DFT results

ZrCoP (F4̄3m, no. 216) by PET-OMat-S (machine-learned potential) -> volume 15.4 Å3/atom
Zn₂Al₂O₅ (P6₃/mmc, no. 194), -2% biaxial strain in the (10-10) plane by GGA-PBEsol -> volume 10.0 Å3/atom
omega-phase zirconium by LDA -> volume 21.6 Å3/atom [experiment: Zr (Im-3m): volume = 23.72 Å³/atom (diffraction)]
Ag₅CuSn₂ (Pmm2, no. 25) by PET-OMAD-S (machine-learned potential) -> volume 17.4 Å3/atom
ordered Sn₀.₅Ge₀.₅S₀.₅Se₁.₅ (Pm, no. 6), +2.4% biaxial strain in the (001) plane by PBE+D3(BJ) -> volume 23.3 Å3/atom
tetraindium triselenide (Pnnm, no. 58), +2.4% biaxial strain in the (001) plane by GGA-PBEsol -> volume 27.8 Å3/atom
ordered Na₀.₅Li₀.₅AuGe (Imm2, no. 44), +0.8% biaxial strain in the (100) plane by PET-OMat-S (machine-learned potential) -> volume 19.8 Å3/atom
PbMg3S4 (R3m), at 6 GPa by GGA-PBEsol -> volume 22.7 Å3/atom
ordered Sn₀.₃Si₀.₇ (I4̄m2, no. 119), +0.75% uniaxial strain along [001] by PET-OMAD-S (machine-learned potential) -> volume 23.8 Å3/atom
LaRhGe₃ (I4mm, no. 107) by WC -> volume 19.5 Å3/atom
ordered Sn₀.₅Si₀.₅HfO₄ (Pm, no. 6) by WC -> volume 11.3 Å3/atom
Al4NP2As (R3m) by MACE-MPA-0 (machine-learned potential) -> volume 18.7 Å3/atom
CdZn₅S₆ (Cm, no. 8), +2.4% biaxial strain in the (100) plane by Stillinger-Weber (force field) -> volume 21.1 Å3/atom
cubic perovskite RbVF₃ by MACE-MPA-0 (machine-learned potential) -> volume 15.6 Å3/atom [experiment: volume = 14.63 Å³/atom (diffraction)]
Bi2O3 (P-3m1), at 1.5 GPa by PBE+D4 -> volume 15.5 Å3/atom [experiment: Bi2O3 (P-421c) at ambient pressure: volume = 16.91 Å³/atom (diffraction)]
ordered Sn₀.₂₅Si₀.₇₅O₂ (Fmm2, no. 42), at 1 GPa by GGA-PBE -> volume 20.3 Å3/atom
K2Al2SO3 (R-3m) by SevenNet-0 (machine-learned potential) -> volume 20.1 Å3/atom
In4SbP3 (P-43m), +0.8% biaxial strain in the (001) plane by LDA -> volume 27.1 Å3/atom
zirconium ditelluride (Pa3̄, no. 205) by MACE-MPA-0 (machine-learned potential) -> volume 30.6 Å3/atom
cubic perovskite CaMoO₃, at 3 GPa by GGA-PBE -> volume 12.2 Å3/atom [experiment: CaMoO3 (Pnma) at ambient pressure: volume = 11.84 Å³/atom (diffraction)]
CuPt-type In₀.₅Ga₀.₅P, at 1 GPa by PET-OMat-S (machine-learned potential) -> volume 23.3 Å3/atom
B2 MgLa (Pm-3m), -1% biaxial strain in the (001) plane by r²SCAN+D3(BJ)-ATM -> volume 30.5 Å3/atom [experiment: unstrained MgLa (Pm-3m): volume = 31.29 Å³/atom (diffraction)]
ordered Sn₀.₂₅Ge₀.₇₅ (P4̄m2, no. 115), +1% biaxial strain in the (100) plane by GGA-PBE -> volume 27.3 Å3/atom
AlGa₂N₃ (P3m1, no. 156) by MACE-MPA-0 (machine-learned potential) -> volume 11.3 Å3/atom
MoSSe (P6̄m2, no. 187) by PET-MAD-S 1.6+D3(BJ) (machine-learned potential) -> volume 19.1 Å3/atom
orthorhombic platinum silicide, +3% uniaxial strain along [100] by PET-OMAD-S (machine-learned potential) -> volume 15.0 Å3/atom [experiment: unstrained PtSi (Pnma): volume = 14.79 Å³/atom (diffraction)]
W4Nb3 (C2/m) by GGA-PBEsol -> volume 16.3 Å3/atom
B2 MgSc (Pm-3m), -0.8% uniaxial strain along [110] by GGA-PBE -> volume 23.2 Å3/atom
InGaN2 (F-43m) by GFN1-xTB (tight binding) -> volume 15.0 Å3/atom
cubic strontium titanate, +1% uniaxial strain along [110] by GGA-PBEsol -> volume 11.9 Å3/atom [experiment: unstrained SrTiO3 (Pm-3m): volume = 11.91 Å³/atom (diffraction)]
ordered Cd₀.₄Hg₀.₄Zn₀.₂S (Imm2, no. 44) by LDA -> volume 23.3 Å3/atom
cubic strontium hafnate (Pm3̄m, no. 221), +0.8% uniaxial strain along [110] by optB88-vdW -> volume 14.0 Å3/atom